Formula  Space group  observed  Method  Atomic volume [Å³ per atom]
orthorhombic ScTeS  Cmcm, orthorhombic  -  r2SCAN+rVV10  25
tetragonal niobium phosphide Nb3P2  P4/m, tetragonal  -  r2SCAN meta-GGA  16
BiSbTe  Pnma  -  HSEsol  32
hexagonal LaP3O9·3H2O  P-6, hexagonal  volume = 10.91 Å³/atom (298 K, diffraction)  r2SCAN+rVV10  11
monoclinic titanium niobium carbide TiNb2C2  C2/m, monoclinic  -  r2SCAN meta-GGA  13
hexagonal Mg-Fe-Ga compound Mg2Fe3Ga  P63/mmc, hexagonal  -  r2SCAN meta-GGA  15
rhombohedral Sr7HfB6O18  R-3, rhombohedral  -  r2SCAN meta-GGA  13
rhombohedral Y4GeS3  R-3m, rhombohedral  -  r2SCAN meta-GGA  22